Calculated properties

compound & space group & system & theory & remark & result & expt. \\
\hline
Hf1 Te2 & P6$_{3}$mc & freestanding sheet, 3-layer stack & PBE+D3(BJ) & - & density of states N(E) averaged over approximately E$_{F}$ ± 0.2 eV 0.288 states/eV per atom & - \\
Mo1 Re1 S2 Se2 & Cm & freestanding sheet, 2-layer stack & LDA+SOC & - & density of states N(E) averaged over approximately E$_{F}$ ± 0.2 eV 0.452 states/eV per atom & - \\
Ga1 Mo4 S8 (001) & F-43m & 14.7 Å thick layer & DFT-r2SCAN & - & density of states N(E) averaged over approximately E$_{F}$ ± 0.2 eV 0.245 states/eV per atom; spin polarization around the Fermi energy -43.35 %; largest single-site spin moment (m$_{max}$) 0.190 μB & - \\
Te4 Ti1 V1 & P2/m & freestanding sheet, 2-layer stack & PBE+D3(BJ) & - & density of states N(E) averaged over approximately E$_{F}$ ± 0.2 eV 0.577 states/eV per atom; spin polarization around the Fermi energy 34.95 %; largest single-site spin moment (m$_{max}$) 1.229 μB & - \\
S4 V3 (0001) & P6$_{3}$/m & 4.8 Å thick layer & vdW-DF & - & density of states N(E) averaged over approximately E$_{F}$ ± 0.2 eV 0.713 states/eV per atom & - \\
Mo2 Nb1 (100) & Fmmm & 6.3 Å thick layer & DFT-r2SCAN & - & density of states N(E) averaged over approximately E$_{F}$ ± 0.2 eV 1.219 states/eV per atom & - \\
As2 Ga3 N1 & P3m1 & - & DFT-PBE & - & density of states N(E) averaged over approximately E$_{F}$ ± 0.2 eV 0.105 states/eV per atom & - \\
Ca2 N1 (11-20) & R-3m & 3.6 Å thick layer & DFT-r2SCAN & - & density of states N(E) averaged over approximately E$_{F}$ ± 0.2 eV 0.348 states/eV per atom & - \\
S6 Ta2 W1 & Cm & freestanding sheet, thickness 1 layer & DFT-PBEsol & - & density of states N(E) averaged over approximately E$_{F}$ ± 0.2 eV 0.527 states/eV per atom & - \\
W2Ni & I4/mmm & (100) surface, 8.0 Å film & DFT-PBE & - & density of states N(E) averaged over approximately E$_{F}$ ± 0.2 eV 0.923 states/eV per atom & - \\
Ca1 Ge2 Mn2 & I4/mmm & - & DFT-PBEsol & - & density of states N(E) averaged over approximately E$_{F}$ ± 0.2 eV 0.574 states/eV per atom; spin polarization around the Fermi energy -27.79 %; largest single-site spin moment (m$_{max}$) 2.112 μB & ordered moment 2.67 μB (for Mn, 2 K, neutron powder diffraction) \\
MnP-type PtSi (100) & - & 11.2 Å thick layer & DFT-PBE & - & density of states N(E) averaged over approximately E$_{F}$ ± 0.2 eV 0.284 states/eV per atom & - \\
Ir1 O4 Ti1 (010) & Cmmm & 12.9 Å thick layer & DFT-PBEsol & - & density of states N(E) averaged over approximately E$_{F}$ ± 0.2 eV 0.484 states/eV per atom & - \\
Nb1 O4 W1 (010) & Cmmm & 3.5 Å thick layer & DFT-PBEsol & - & density of states N(E) averaged over approximately E$_{F}$ ± 0.2 eV 0.536 states/eV per atom & - \\
C8 Rb1 (10-10) & P6/mmm & 8.5 Å thick layer & DFT (LDA) & - & density of states N(E) averaged over approximately E$_{F}$ ± 0.2 eV 0.546 states/eV per atom & - \\
FeCoNi2B2 & Fmm2 & (110) surface, 5.4 Å film & DFT-PBE & - & density of states N(E) averaged over approximately E$_{F}$ ± 0.2 eV 0.856 states/eV per atom; spin polarization around the Fermi energy -45.11 %; largest single-site spin moment (m$_{max}$) 2.623 μB & - \\
NiAs-type CrSb (11-20) & P6$_{3}$/mmc & 5.9 Å thick layer & DFT-PBEsol & - & density of states N(E) averaged over approximately E$_{F}$ ± 0.2 eV 0.602 states/eV per atom; spin polarization around the Fermi energy 41.38 %; largest single-site spin moment (m$_{max}$) 3.281 μB & - \\
V1 W3 (010) & Cmmm & 4.4 Å thick layer & DFT-PBEsol & - & density of states N(E) averaged over approximately E$_{F}$ ± 0.2 eV 1.326 states/eV per atom & - \\
beta-Co (001) & - & 5.2 Å thick layer & DFT-PBEsol & - & density of states N(E) averaged over approximately E$_{F}$ ± 0.2 eV 1.524 states/eV per atom; spin polarization around the Fermi energy -79.77 %; largest single-site spin moment (m$_{max}$) 1.835 μB & - \\
Fe1 Ni1 & - & (101)-cut slab, ~10 Å slab cut parallel to {111} of the cubic parent structure, with Ru occupying the outermost Fe sites & DFT-PBEsol & - & density of states N(E) averaged over approximately E$_{F}$ ± 0.2 eV 1.220 states/eV per atom; spin polarization around the Fermi energy -14.94 %; largest single-site spin moment (m$_{max}$) 2.561 μB & - \\
Au2 La1 Si2 & I4/mmm & - & PW91 & - & density of states N(E) averaged over approximately E$_{F}$ ± 0.2 eV 0.290 states/eV per atom & - \\
Ti3SeS2 & Cm & - & RPBE & doubtful & density of states N(E) averaged over approximately E$_{F}$ ± 0.2 eV 0.191 states/eV per atom & - \\
Co1 Ni1 Si2 & Pmm2 & - & DFT (LDA) & - & density of states N(E) averaged over approximately E$_{F}$ ± 0.2 eV 0.405 states/eV per atom; average Fermi velocity 3.648 10⁵ m/s; spin polarization around the Fermi energy -19.71 %; largest single-site spin moment (m$_{max}$) 0.281 μB & - \\
Mo1 P2 (100) & C2/m & 14.7 Å thick layer & DFT-PBE & - & density of states N(E) averaged over approximately E$_{F}$ ± 0.2 eV 0.334 states/eV per atom & - \\
rock salt LaSb (001) & - & 16.4 Å thick layer & DFT-PBE & doubtful & density of states N(E) averaged over approximately E$_{F}$ ± 0.2 eV 0.110 states/eV per atom & - \\
C2 Nb1 Ta1 (11-20) & P-6m2 & 9.3 Å thick layer & DFT-r2SCAN & - & density of states N(E) averaged over approximately E$_{F}$ ± 0.2 eV 0.313 states/eV per atom & - \\
orthorhombic Mo$_{2}$NiB$_{2}$ & - & - & DFT-PBE & - & density of states N(E) averaged over approximately E$_{F}$ ± 0.2 eV 0.365 states/eV per atom & - \\
S2 Ti1 & P-3m1 & - & DFT-r2SCAN & doubtful & density of states N(E) averaged over approximately E$_{F}$ ± 0.2 eV 0.106 states/eV per atom & - \\
WSiC2 & P3m1 & (11-20) surface, 7.8 Å film & DFT-PBE & - & density of states N(E) averaged over approximately E$_{F}$ ± 0.2 eV 0.380 states/eV per atom & - \\
HfMoP & P-62m & (10-10) surface, 11.9 Å film & DFT-PBEsol & doubtful & density of states N(E) averaged over approximately E$_{F}$ ± 0.2 eV 0.542 states/eV per atom & - \\
C54 TiSi$_{2}$ (001) & Fddd & 6.4 Å thick layer & DFT-PBEsol & - & density of states N(E) averaged over approximately E$_{F}$ ± 0.2 eV 0.922 states/eV per atom & - \\
LiZn3 & P63/mmc & (0001) surface, 6.6 Å film & DFT-r2SCAN & - & density of states N(E) averaged over approximately E$_{F}$ ± 0.2 eV 0.361 states/eV per atom & - \\